Formula & Symmetry & System & Theory & Remark & Result & measured \\
\hline
Bi4Au2O9 & P-421c & - & DFT (r2SCAN) & - & bulk modulus 64 GPa & - \\
AlNdO$_3$ perovskite & No. 167 & H at an interstitial site & DFT (r2SCAN) & 4f moments left out & volume that one added H atom takes up 3.8 Å³; change of the cell's net moment with one H atom added 0.00 μB & - \\
trirutile O$_6$Ta$_2$V & - & - & PBE0 & - & volume 11.6 Å³ per atom & volume 11.05 Å³/atom (diffraction) \\
B$_{11}$Cs$_3$H$_2$Si & No. 63 & - & r²SCAN+rVV10 & - & volume 14.3 Å³ per atom & - \\
BrMgSbSr & No. 166 & - & hybrid DFT (HSE06) & - & computed band gap 2.06 eV & - \\
Al$_2$GeSe & No. 33 & - & hybrid DFT (HSE06) & - & volume 23.8 Å³ per atom & - \\
scandium bismuth oxide (Sc$_4$Bi$_2$O) & No. 139 & - & DFT (r2SCAN) & - & energy of formation -1.36 eV per atom & - \\
nickel cobalt telluride (NiCo$_3$Te$_8$) & No. 10 & - & DFT (r2SCAN) & - & shear modulus 40 GPa; Young's modulus 100 GPa & - \\
enargite (AsCu$_3$S$_4$) & - & - & hybrid DFT (HSE06) & - & computed band gap 0.93 eV & band gap 1.28 eV (powder, diffuse reflectance absorption edge) \\
Ta2BS2 & R-3m & - & r²SCAN+rVV10 & - & bulk modulus 75 GPa & - \\
P$_8$Sb & No. 12 & - & r²SCAN+rVV10 & - & net moment 0.00 μB per atom & - \\
indium tungsten nitride (In$_4$W$_6$N$_9$) & No. 187 & - & r²SCAN+rVV10 & - & volume 12.4 Å³ per atom & - \\
sodium strontium nickel chloride (NaSr$_2$NiCl$_3$) & No. 123 & - & hybrid DFT (HSE06) & - & computed least direct gap 1.80 eV; computed band gap with spin-orbit coupling 1.80 eV & - \\
Mg-Nb-Rh-Zn compound MgNbRhZn & No. 216 & (210) face & DFT (r2SCAN) & may be polar & surface energy 1.83 J/m² & - \\
copper selenide (Cu$_2$Se) & No. 15 & - & DFT (r2SCAN) & - & energy of formation -0.02 eV per atom & Cu2Se (α): formation enthalpy -59.3 kJ/mol (298.15 K, direct synthesis calorimetry) \\
Ta-Fe-Ir compound Ta$_6$FeIr & No. 200 & - & DFT (r2SCAN) & - & shear modulus 113 GPa; Young's modulus 291 GPa & - \\
Ca$_2$O$_7$Sb$_2$(110) surface & No. 227 & - & DFT (r2SCAN) & - & surface energy 2.02 J/m² & - \\
rubidium scandium telluride (RbScTe$_2$) & No. 194 & - & r²SCAN+rVV10 & - & density 4.77 g/cm³; energy above competing phases -56 meV/atom; cohesive energy 3.99 eV/atom & - \\
potassium zirconium oxide (K$_2$ZrO$_3$) & No. 12 & - & DFT (r2SCAN) & - & energy of formation -2.69 eV per atom & - \\
Hf-Zn compound HfZn & No. 221 & (211) face & DFT (r2SCAN) & - & surface energy 2.05 J/m² & - \\
Co-Ni-Pt compound Co$_3$Ni$_2$Pt & No. 12 & - & DFT (r2SCAN) & - & net moment 1.25 μB per atom & - \\
As$_2$NiO$_6$ & No. 162 & - & DFT (r2SCAN) & - & energy of formation -1.31 eV per atom & - \\
CaNa$_6$O$_{16}$S$_4$ & No. 2 & - & G0W0@r²SCAN & - & computed band gap by G0W0 9.33 eV & - \\
adelite (AsCaHMgO$_5$) & - & - & DFT (r2SCAN) & - & energy of formation -2.30 eV per atom & - \\
CuGaSnSeS3 & P1 & - & hybrid DFT (HSE06) & - & net moment 0.00 μB per atom & - \\
Sr2HfZrO6 & P21/c & F on O's site & a hydrogen-like model (on r²SCAN's band mass) & a hydrogen-like estimate & dopant donor level below the conduction-band bottom, by HSE06 0.01 eV; defect's deepest level by HSE06, from the nearer band edge 0.01 eV & - \\
AlN & P42/mnm & - & r²SCAN, for its lowest face & - & surface energy 1.73 J/m²; ionisation energy of the face 5.79 eV & - \\
GeO$_4$Ra$_2$ & No. 12 & - & DFT (r2SCAN) & - & density 7.59 g/cm³; energy above competing phases 44 meV/atom; cohesive energy 5.18 eV/atom & - \\
CaSc2Zr6C4O8 & P-3m1 & - & DFT (r2SCAN) & - & energy of formation -2.49 eV per atom & - \\
BaCa$_4$N$_6$Si$_2$ & No. 15 & - & DFT (r2SCAN) & - & net moment 0.00 μB per atom & - \\
magnesium indium nitride (Mg$_2$In$_2$N$_3$) & No. 164 & - & DFT (r2SCAN) & - & net moment 0.00 μB per atom & - \\
scandium rhodium titanium nitride (Sc$_8$RhTi$_{31}$N$_{40}$) & No. 83 & neutral N-site vacancy & DFT (r2SCAN) & - & change of the net moment by a vacancy 0.00 μB & - \\